Simulation summary

As₅Ga₆P (P3m1, No. 156), (101̄0) biaxial strain, ε = -2.4% by PBE0@PBE -> calculated electronic band gap 1.8 eV
hexagonal Mg₂Ni (P6₂22, No. 180), -3% strain applied along the [0001] axis by LDA -> calculated electronic band gap 0.0 eV
Pb2SbNbTe6 (P-3m1) by HSE -> calculated electronic band gap 0.0 eV
LaAgPbSb (P4/nmm), +4.5% biaxial strain in the (110) plane, other dimensions held by GGA-PBE -> calculated electronic band gap 0.0 eV
MoPtS₄ (P6̄m2, No. 187), +1.6% strain along [112̄0], no Poisson relaxation by GGA-PBE -> calculated electronic band gap 0.0 eV
A15 AuTa₃, (001) biaxial strain, ε = -0.75% by WC -> calculated electronic band gap 0.0 eV [expt.: unstrained AuTa3 (A15, Pm-3n): band gap = 0 eV (a metal, no gap)]
ScGaN2 (P4/mmm) by HSE -> calculated electronic band gap 0.4 eV
ReO3-type tungstia by GGA-PBE -> calculated electronic band gap 0.7 eV [expt.: WO3 (P21/c): band gap = 2.7 eV]
AlN₄Sc₂Y (P2/m, No. 10), -4.5% strain applied along the [010] axis by HSE -> calculated electronic band gap 1.1 eV
CsCl-type AuLu, (111) biaxial strain, ε = -1% by revPBE+D3(BJ)+SOC -> calculated electronic band gap 0.0 eV [expt.: unstrained AuLu (CsCl type, Pm-3m): band gap = 0 eV (a metal, no gap)]
Fe₄Si₃Sn (R3, No. 146), +1% strain along [0001], no Poisson relaxation by GGA-PBE -> calculated electronic band gap 0.0 eV
tetragonal perovskite lead(II) titanate, +1.5% strain applied along the [110] axis by GW (G0W0 from PBE) -> calculated electronic band gap 3.8 eV
cubic stannous telluride, (001) biaxial strain, ε = +3% by GGA-PBE (remark: doubtful: the gap is so narrow that the bands may be crossed or inverted) -> calculated electronic band gap 0.1 eV [expt.: unstrained SnTe (Fm-3m): band gap = 0.3 eV (0 K)]
W2MoO9 (Cmmm), +2.25% shear strain between [010] and [100] by PBE0@PBE -> calculated electronic band gap 2.5 eV
Ba2HfZrO6 (P4/mmm) by SCAN -> calculated electronic band gap 3.8 eV
MgO₆ReSr₂ (Fm3̄m, No. 225), +2.25% [001]/[110] shear strain by GGA-PBE -> calculated electronic band gap 0.0 eV
CaGa₈Sc (C2/m, No. 12), +1.5% [001]/[010] shear strain by GGA-PBE -> calculated electronic band gap 0.0 eV
Ba2ZrTiO6 (P4/mmm), -1.5% biaxial strain in the (001) plane by optB88-vdW -> calculated electronic band gap 2.2 eV [expt.: unstrained Ba2ZrTiO6 (alloy, Pm-3m): band gap = 3.3 eV (diffuse reflectance)]
Cs2PtI6 (Fm-3m), +1.6% biaxial strain in the (111) plane by r2SCAN+rVV10 -> calculated electronic band gap 0.6 eV [expt.: unstrained Cs2PtI6 (Fm-3m): optical gap = 1.3 eV (powder, UV-vis-NIR with integrating sphere)]
AlAs₆Ga₅ (Cm, No. 8), +1.6% strain applied along the [001] axis by PBE0@PBE -> calculated electronic band gap 1.8 eV
dicalcium nitride hydride (Ca₂NH) (P3̄m1, No. 164), +4.5% [112̄0]/[11̄00] shear strain by HSE06@PBE -> calculated electronic band gap 2.6 eV
S₂SeSn₄Te (Pm, No. 6) by GW (G0W0 from PBEsol) -> calculated electronic band gap 0.7 eV
PtAu (Pm-3m) by revPBE -> calculated electronic band gap 0.0 eV [expt.: Au0.5Pt0.5 (alloy): band gap = 0 eV (metallic, no gap)]
lithium bromide (LiBr) (I4/mmm, No. 139), at the lattice parameters of LiCl by HSE06@PBE -> calculated electronic band gap 6.1 eV [expt.: unstrained LiBr (NaCl structure, Fm-3m): band gap = 7.95 eV]
MoSTe, freestanding sheet by HSE -> calculated electronic band gap 1.5 eV
alpha-sodium aluminum dioxide by r²SCAN -> calculated electronic band gap 5.9 eV
CdO₄Zn₃ (Cm, No. 8), at the lattice parameters of MgZn₃O₄ by HSE06@PBE -> calculated electronic band gap 2.1 eV [expt.: CdO4Zn3 (alloy, P63mc): band gap = 2.46 eV (film, near-band-edge luminescence)]
elemental iron (Fe) (Im3̄m, No. 229), antiferromagnetic order between adjacent (110) planes by GGA-PBEsol -> calculated electronic band gap 0.0 eV [expt.: Fe (Im-3m): band gap = 0 eV (a metal, no gap)]
N₁₁Na₃V₆ (P4bm, No. 100), at 5 gigapascals by r2SCAN+rVV10 -> calculated electronic band gap 1.0 eV
Li₃Ni₃O₈Te (R3̄m, No. 166) by GGA-PBE -> calculated electronic band gap 0.0 eV
CdMgSe₂ (P3m1, No. 156) by GLLB-SC -> calculated electronic band gap 2.8 eV
lithium aluminium oxide (LiAlO₂) (P4₁2₁2, No. 92), (001) biaxial strain, ε = -1.6% by GGA-PBEsol -> calculated electronic band gap 4.7 eV